DFT results

In experiments on MgS (Fm-3m), the formation enthalpy is -84.39 kcal/mol (298 K).
Q: What does r2SCANh give for B1 magnesium sulphide?
A: The formation enthalpy is -1.71 eV/atom.

As measured, KY(TeO3)2 (Pnma) has a volume of 17.39 Å³/atom (298 K, diffraction).
Q: What does BEEF-vdW give for KY(TeO₃)₂ (Pnma)?
A: The mean atomic volume is 18.9 A^3/atom.

As measured, GaV4Se8 (rhombohedral lacunar spinel, R3m) has a saturation moment per atom of 0.06462 μB (single crystal, in a saturating field, SQUID magnetometry).
Q: What does PBE give for lacunar spinel GaV₄Se₈ (F-43m)?
A: The net magnetization is 0.38 μB/atom.

Measurements on IrO2 (P42/mnm) find a = 4.499, c = 3.146 Å (rutile).
Task: estimate the optB88-vdW result for IrO2 (P42/mnm).
Answer: lattice parameter a 4.520 Å and unit-cell edge length c 3.189 Å